Computed values

RPBE run on ordered Mg0.75Zn0.25S(110) slab [P4/mmm], slab thickness = 7.6 Å (remark: doubtful: it includes the strain energy of another functional's geometry) finished: surface energy = 0.3 J/m^2
SevenNet-l3i5 (machine-learned potential) run on Cr2C [P-3m1] finished: ΔEf = -0.1 eV per atom
GFN1-xTB (tight binding) run on diamond cubic Si, Sb_Si, 1 out of 32 finished: calculated maximum gap around the Fermi energy = 0.333 eV, calculated highest occupied to lowest unoccupied eigenvalue gap = 0.000 eV [experiment: undoped Si (Fd-3m): band gap = 1.1 eV (bulk)]
DFT (LDA) run on WSSe [P-3m1], 2D sheet, number of layers: 4 finished: ionization potential (IP) = 4.7 eV
DFT-PBEsol run on K3Au3Sb2 [R-3m], Na_K (14-fold site), 1 out of 12 finished: length of lattice vector a = 6.134 Å, unit-cell edge length c = 21.60 Å, mean dopant-site bond length (CN = 14) = 3.574 Å, change in average atomic volume = -0.956 %
DFT-PBEsol run on NbCoNiSi2 [I-4m2] finished: magnetic moment per atom = 0.1 Bohr magnetons per atom
DFT-PBE run on Sn3Si2GeC6 [Cm] (remark: doubtful) finished: conduction-band effective mass = 0.32 m_e
DFT-PBE run on KEuAu2Al2(010) slab [Cm], slab thickness = 7.3 Å finished: maximum site-projected spin moment = 6.870 μ_B
revPBE run on NbCrGe [P-62m], (10-10) surface, 11.6 Å film (remark: doubtful) finished: calculated Eg = 0.0 eV
PBE0@PBE run on monoclinic KO3Cl [P21/m], (010) surface, 11.2 Å film finished: calculated Eg = 7.6 eV [experiment: bulk KO3Cl (P21/m): band gap = 8.0 eV (reflection and photoemission yield spectra)]
DFT (LDA) run on monoclinic HfO2 [P21/c], (010) surface, 10.3 Å film (remark: doubtful: it includes the strain energy of another functional's geometry) finished: surface energy = 3.1 J/m^2
PBEsol+U run on tetragonal rutile VO2(001) slab, slab thickness = 7.0 Å (remark: doubtful) finished: conduction band minimum below the vacuum level = 5.1 eV